First-principles data

We ran vdW-DF3-opt2 on Ru4LiGaGe2 (P4/mmm, no. 123) and found that its volume per atom is 13 Å^3/atom. When PbCdSn2Se4 (P2/m, no. 10) is calculated with PBEsol, the volume per atom is 26 Å^3/atom. When Ga2GeTe (Pmn21, no. 31) is calculated with MACE-MPA-0 (machine-learned potential), the volume per atom is 27 Å^3/atom. When Ru is calculated with GFN1-xTB (tight binding), the volume per atom is 14 Å^3/atom. Measurements on it find a volume of 13.57 Å³/atom (diffraction). When Li2MgCdF6 (P4/mmm, no. 123) is calculated with r2SCAN+D3(BJ), the volume per atom is 14 Å^3/atom. When LaYSbAs (R3m, no. 160) is calculated with HSE06, the volume per atom is 29 Å^3/atom. When Mg2PbZn2Te5 (R3m, no. 160) is calculated with PET-MAD-S 1.6 (machine-learned potential), the volume per atom is 34 Å^3/atom. We ran PET-OMat-S (machine-learned potential) on Hg3Zn2Se2Te3 (Imm2, no. 44) and found that its volume per atom is 31 Å^3/atom. When CdGeTe2 (P4/mmm, no. 123) is calculated with PET-OMAD-S (machine-learned potential), the volume per atom is 26 Å^3/atom. When Sc4Al2O (I4/mmm, no. 139) is calculated with r2SCAN, the volume per atom is 19 Å^3/atom. When PuNi3 (Pm-3m, no. 221) is calculated with r2SCAN-L, the volume per atom is 14 Å^3/atom. Experiment gives PuNi3 (R-3m) a volume of 14.64 Å³/atom (diffraction). When Ni2AgRu4 (Imm2, no. 44) is calculated with PET-OMat-S (machine-learned potential), the volume per atom is 14 Å^3/atom. When PtPd2Au (P4/mmm, no. 123) (+1% (001) biaxial strain) is calculated with HSE12s+SOC, the volume per atom is 16 Å^3/atom. We ran PBEsol on CuO (R3m, no. 160) (+1.6% (0001) biaxial strain) and found that its volume per atom is 11 Å^3/atom. Experiment gives unstrained CuO (C2/c) a volume of 9.85 Å³/atom (diffraction). When Cu2ZnSnO4 (P1, no. 1) is calculated with HSE06, the volume per atom is 13 Å^3/atom. We ran SevenNet-l3i5 (machine-learned potential) on PtNi7 (P-6m2, no. 187) (+2.4% (0001) biaxial strain) and found that its volume per atom is 12 Å^3/atom.